Task: estimate the GGA-PBE result for orthorhombic Fe3TaHf2Sb3 [Imm2].
Answer: average volume per atom 19 Å³ per atom

Task: estimate the GGA-PBE result for orthorhombic Lu2BaO4 [Cmcm].
Answer: average volume per atom 15 Å³ per atom

Q: What does r2SCAN meta-GGA give for tetragonal PaB4H16 [I-42m]?
A: The average volume per atom is 7 Å³ per atom.

Task: estimate the r2SCAN meta-GGA result for hexagonal Rh3Ru3Na2B4 [P6/mmm].
Answer: average volume per atom 13 Å³ per atom

Task: estimate the r2SCAN+U result for rhombohedral CrSrKF6 [R3].
Answer: average volume per atom 17 Å³ per atom

Task: estimate the r2SCAN meta-GGA result for TbCo12B6 [R-3m].
Answer: average volume per atom 10 Å³ per atom

Task: estimate the r2SCAN+U result for α-chromium tetrafluoride [P4_2/mnm].
Answer: average volume per atom 13 Å³ per atom
As measured, CrF4 (C2/c) has a volume of 12.42 Å³/atom (diffraction).

Task: estimate the r2SCANh result for tetragonal TaLaRa2O6 [I4/m].
Answer: average volume per atom 17 Å³ per atom

Task: estimate the r2SCAN meta-GGA result for Co2AlSi2 [P-3m1].
Answer: average volume per atom 12 Å³ per atom

Q: What does r2SCAN+rVV10 give for CrI2 [I41/amd]?
A: The average volume per atom is 33 Å³ per atom.
Measurements on CrI2 (Cmc21) find a volume of 33.43 Å³/atom (diffraction).

Task: estimate the r2SCAN meta-GGA result for tetragonal tellurium dioxide [P4_12_12].
Answer: average volume per atom 18 Å³ per atom
Experiment gives TeO2 (P212121) a volume of 15.23 Å³/atom (diffraction).

Q: What does r2SCAN meta-GGA give for orthorhombic Hf2CdCaO6 [Pmn2_1]?
A: The average volume per atom is 13 Å³ per atom.